Q: What does vdW-DF-C09 give for triclinic PdCuNa4F8 (P-1, #2)?
A: The E_form is -2.32 eV per atom.

Q: What does r2SCAN meta-GGA give for Cu3Au-type Pt3Sc?
A: The N(E) within ~0.2 eV of EF is 0.681 states/eV per atom and the ⟨vF⟩ is 4.006 10⁵ m/s.

Task: estimate the DFT (PBE) result for the (010) surface of Ag2GeS3 (Cmc21) (7.0 Å film).
Answer: EA 4.51 eV

Q: What does vdW-DF-C09 give for trigonal NbTaO3Se (P31m, #157)?
A: The calculated Eg is 0.00 eV.

Task: estimate the DFT-LDA result for a sheet of CoC2N2S2 (C2/m) (1 layer).
Answer: work function 4.90 eV

Task: estimate the PW91 result for the (100) surface plane of orthorhombic Ta2O5 (Cmmm, #65) (3.9 Å film).
Answer: EA 4.05 eV
As measured, Ta2O5 (phase not stated) has an electron affinity of 3.3 eV.

Task: estimate the DFT (PBE) result for the (110) surface plane of cubic Ga2Au (Fm-3m, #225) (8.8 Å film) (remark: doubtful).
Answer: N(E) within ~0.2 eV of EF 0.365 states/eV per atom

Task: estimate the DFT-LDA result for a (10-10) film of InGaAlAs3 (about 7 Å thick (on the ordered crystal's own axes), with Sb for the outermost As).
Answer: ionization energy 4.12 eV

Task: estimate the PET-OMat-S (machine-learned potential) result for trigonal Zn2Co3 (P3m1, #156).
Answer: compression modulus 135 GPa

Q: What does MACE-MPA-0 (machine-learned potential) give for a neutral missing N atom (next to 3 Ge and 1 Si) in cubic Ge5SiN8 (F-43m, #216) (28-atom cell, from the pure elements)?
A: The formation energy E_f is 3.03 eV.

Q: What does r2SCAN meta-GGA give for the (110) surface plane of tetragonal Mo2W3 (I4/mmm, #139) (8.9 Å film) (remark: doubtful: it includes the strain energy of another functional's geometry)?
A: The specific surface energy is 3.34 J/m².

Q: What does PBE+D3(BJ) give for Janus PtSSe (P3m1)?
A: The E_form is -0.41 eV per atom.

Q: What does AM05 give for ThCr2Si2-type Pd2LaAs2?
A: The N(E) within ~0.4 eV of EF is 0.355 states/eV per atom.

Task: estimate the DFT (PBEsol) result for AlInGa2Zn2O8 (C2/m).
Answer: compression modulus 176 GPa

Q: What does GFN1-xTB (tight binding) give for rhombohedral GeSi3 (R-3, #148)?
A: The N(E) within ~0.4 eV of EF is 0.217 states/eV per atom.

Q: What does DFT (PBEsol) give for the (110) surface plane of tetragonal Al2CuCo (P4/mmm, #123) (4.0 Å film)?
A: The work function is 4.75 eV.

Task: estimate the DFT-LDA result for the (001) surface plane of orthorhombic Hf3CN2 (Immm, #71) (4.8 Å film).
Answer: work function 2.90 eV

Q: What does DFT (PBEsol) give for the (010) surface of Ag3SnP7 (P21/m) (16.5 Å film)?
A: The EA is 4.87 eV.

Task: estimate the DFT (PBE) result for orthorhombic AlZnPd4 (Pmn21, #31) (remark: doubtful: it includes the strain energy of another functional's geometry).
Answer: E_form -0.63 eV per atom

Task: estimate the DFT (PBEsol) result for the (010) surface of AuCuSb (Pmm2) (14.7 Å film).
Answer: N(E) within ~0.2 eV of EF 0.339 states/eV per atom

Q: What does DFT (PBEsol) give for the (100) surface plane of monoclinic Ru2GeSi (P21, #4) (4.8 Å film)?
A: The specific surface energy is 1.97 J/m².

Q: What does r²SCAN+D3(BJ)-ATM give for the (11-20) surface plane of rhombohedral Al2Ga3P4As (R3m, #160) (5.9 Å film)?
A: The EA is 4.97 eV.

Q: What does DFT (PBEsol) give for the (100) surface plane of tetragonal TiGeSb (P4/nmm, #129) (3.7 Å film)?
A: The N(E) within ~0.2 eV of EF is 0.891 states/eV per atom.

Q: What does DFT (PBE) give for a two-dimensional crystal of Sn2H?
A: The ionization energy is 4.58 eV.

Q: What does rVV10 give for the (110) surface of rutile TiO2 (P42/mnm) (12.9 Å film)?
A: The ionization energy is 7.52 eV.
As measured, the (110) surface of TiO2 (P42/mnm) has an ionisation energy of 7.67 eV (single crystal, (110) face, UPS work function plus XPS valence-band edge).

Q: What does DFT (PBEsol) give for a neutral missing Ag atom in hexagonal AlAgO2 (P63/mmc, #194) (32-atom cell)?
A: The mean outward displacement of first-shell atoms from the defect site is 0.029 Å and the maximum change in position of a host atom is 0.046 Å.

Q: What does DFT-LDA give for the (010) surface of CsRbSiBrI5 (Imm2) (11.9 Å film)?
A: The calculated lowest direct bandgap is 0.172 eV.

Q: What does HSE06@PBE give for the (100) surface of Ga5P2As3 (Imm2) (7.9 Å film)?
A: The EA is 3.73 eV.

Q: What does HSE06@PBE give for tetragonal GaNaSe2 (I4/mcm, #140)?
A: The calculated largest energy gap near the Fermi level is 2.542 eV and the calculated E_LUMO − E_HOMO is 2.542 eV.

Task: estimate the MACE-MPA-0 (machine-learned potential) result for the (10-10) surface plane of rhombohedral TaZrC2 (R-3m, #166) (3.7 Å film).
Answer: specific surface energy 2.83 J/m²

Task: estimate the PET-MAD-S 1.6 (machine-learned potential) result for trigonal Si6Sn3Ge2C (P3, #143).
Answer: shear modulus (VRH average) 49.15 GPa, VRH-averaged elastic modulus E 122.1 GPa, maximum zone-centre phonon frequency ω_max of the modelled cell 638.9 cm⁻¹, Si2SnGe–Si2SnC mixing energy (P31m endmembers as reference) 38.99 meV per atom, νH 0.242 and speed of sound (longitudinal, polycrystalline) 5.745 km s⁻¹

Task: estimate the HSE06@PBE result for monoclinic Bi2Sb2Se3STe2 (Pm, #6).
Answer: calculated Eg 0.92 eV